crystal & space group & functional & remark & result & experiment \\
\hline
MnGeTe3 & No. 12 & r²SCAN & - & maximum atomic magnetic moment μ_max 4.17 μB; saturation magnetization 0.31 T; magnitude of the spin polarization at the Fermi level 100 %; energy of the lowest non-ferromagnetic order relative to the ferromagnetic state 43 meV per magnetic atom & - \\
NaMoO2 & No. 166 & r2SCAN+U & - & maximum atomic magnetic moment μ_max 1.76 μB; saturation magnetization 0.00 T; energy of the lowest non-ferromagnetic order relative to the ferromagnetic state -120.9 meV per magnetic atom & - \\
Zr5FeAu2 & No. 63 & r²SCAN & - & maximum atomic magnetic moment μ_max 2.29 μB; saturation magnetization 0.00 T; magnitude of the spin polarization at the Fermi level 0.00 %; energy of the lowest non-ferromagnetic order relative to the ferromagnetic state -6 meV per magnetic atom & - \\
Ni3IrO6 & No. 146 & HSE & - & maximum atomic magnetic moment μ_max 1.64 μB; saturation magnetization 0.35 T & - \\
BaLaMnFeO6 & No. 146 & r2SCAN+U & - & maximum atomic magnetic moment μ_max 3.91 μB; saturation magnetization 0.77 T; energy of the lowest non-ferromagnetic order relative to the ferromagnetic state 5 meV per magnetic atom & - \\
Ni2IrO5 & No. 2 & r2SCAN+U & - & maximum atomic magnetic moment μ_max 1.47 μB; saturation magnetization 0.35 T; magnitude of the spin polarization at the Fermi level 46 %; energy of the lowest non-ferromagnetic order relative to the ferromagnetic state 13 meV per magnetic atom & - \\
FePdPtCr2Te4 & No. 156 & r²SCAN & the magnetic order is undecided & maximum atomic magnetic moment μ_max 3.33 μB; saturation magnetization 0.15 T; magnitude of the spin polarization at the Fermi level 45 %; energy of the lowest non-ferromagnetic order relative to the ferromagnetic state -198 meV per magnetic atom & - \\
MoSi & No. 221 & r²SCAN & the magnetic order is undecided & maximum atomic magnetic moment μ_max 0.14 μB; saturation magnetization 0.08 T; magnitude of the spin polarization at the Fermi level 2 %; energy of the lowest non-ferromagnetic order relative to the ferromagnetic state 1 meV per magnetic atom & - \\
Ni4PtCu & Amm2 & r²SCAN & - & maximum atomic magnetic moment μ_max 0.80 μB; saturation magnetization 0.52 T; magnitude of the spin polarization at the Fermi level 69 %; energy of the lowest non-ferromagnetic order relative to the ferromagnetic state 30 meV per magnetic atom & - \\
Mo12Fe12C5 & No. 216 & r²SCAN & - & maximum atomic magnetic moment μ_max 2.81 μB; saturation magnetization 1.01 T; magnitude of the spin polarization at the Fermi level 10 %; energy of the lowest non-ferromagnetic order relative to the ferromagnetic state 15 meV per magnetic atom & - \\
RuSF2 & No. 4 & r2SCAN+rVV10 & - & maximum atomic magnetic moment μ_max 1.07 μB; saturation magnetization 0.00 T; energy of the lowest non-ferromagnetic order relative to the ferromagnetic state -7.7 meV per magnetic atom & - \\
Au4ZrO4 & No. 166 & r²SCAN & - & maximum atomic magnetic moment μ_max 0.63 μB; saturation magnetization 0.00 T; energy of the lowest non-ferromagnetic order relative to the ferromagnetic state -25 meV per magnetic atom & - \\
Cu2FeF6 & No. 2 & r2SCAN+U & - & maximum atomic magnetic moment μ_max 3.56 μB; saturation magnetization 0.00 T; energy of the lowest non-ferromagnetic order relative to the ferromagnetic state -14 meV per magnetic atom & - \\
CaAl2TaS6 & No. 4 & r²SCAN & - & maximum atomic magnetic moment μ_max 0.35 μB; saturation magnetization 0.00 T; energy of the lowest non-ferromagnetic order relative to the ferromagnetic state -24 meV per magnetic atom & - \\
BaCo2SnN2 & No. 2 & r²SCAN & the magnetic order is undecided & maximum atomic magnetic moment μ_max 2.01 μB; magnitude of the spin polarization at the Fermi level 38 % & - \\
CaFeIn & No. 65 & r²SCAN & the magnetic order is undecided & maximum atomic magnetic moment μ_max 2.87 μB; saturation magnetization 0.45 T; magnitude of the spin polarization at the Fermi level 28 %; energy of the lowest non-ferromagnetic order relative to the ferromagnetic state 0.0 meV per magnetic atom & - \\
SnC & P-3m1 & r2SCAN+rVV10 & the magnetic order is undecided & maximum atomic magnetic moment μ_max 0.20 μB; saturation magnetization 0.01 T; magnitude of the spin polarization at the Fermi level 7 % & - \\
Fe3Co3Si2 & No. 160 & r²SCAN & - & maximum atomic magnetic moment μ_max 2.96 μB; saturation magnetization 1.48 T; magnitude of the spin polarization at the Fermi level 100 %; energy of the lowest non-ferromagnetic order relative to the ferromagnetic state 87 meV per magnetic atom & Fe1.5Co1.5Si (alloy, Fm-3m): saturation moment per atom = 1.405 μB (1.8 K, SQUID magnetometry) \\
Mn3B & P42/n & r²SCAN & the magnetic order is undecided & maximum atomic magnetic moment μ_max 2.90 μB; saturation magnetization 0.34 T; magnitude of the spin polarization at the Fermi level 4 % & - \\
Mg3Fe2CuGe3 & No. 129 & r²SCAN & the magnetic order is undecided & maximum atomic magnetic moment μ_max 2.72 μB; saturation magnetization 0.40 T; magnitude of the spin polarization at the Fermi level 9 %; energy of the lowest non-ferromagnetic order relative to the ferromagnetic state 1.9 meV per magnetic atom & - \\
TaMoCrC & P4/nmm & r²SCAN & - & maximum atomic magnetic moment μ_max 2.69 μB; saturation magnetization 0.00 T; magnitude of the spin polarization at the Fermi level 0.00 % & - \\
Hf5Fe2Cu & No. 99 & r²SCAN & - & maximum atomic magnetic moment μ_max 1.15 μB; saturation magnetization 0.01 T; magnitude of the spin polarization at the Fermi level 6 % & - \\
AuSb2O6 & No. 2 & r2SCAN+rVV10 & - & maximum atomic magnetic moment μ_max 0.32 μB; saturation magnetization 0.00 T; magnitude of the spin polarization at the Fermi level 0.00 %; energy of the lowest non-ferromagnetic order relative to the ferromagnetic state -14.9 meV per magnetic atom & - \\
FeRh3Bi8 & No. 8 & r2SCAN+rVV10 & - & maximum atomic magnetic moment μ_max 2.54 μB; saturation magnetization 0.00 T; magnitude of the spin polarization at the Fermi level 0.00 %; energy of the lowest non-ferromagnetic order relative to the ferromagnetic state -30 meV per magnetic atom & - \\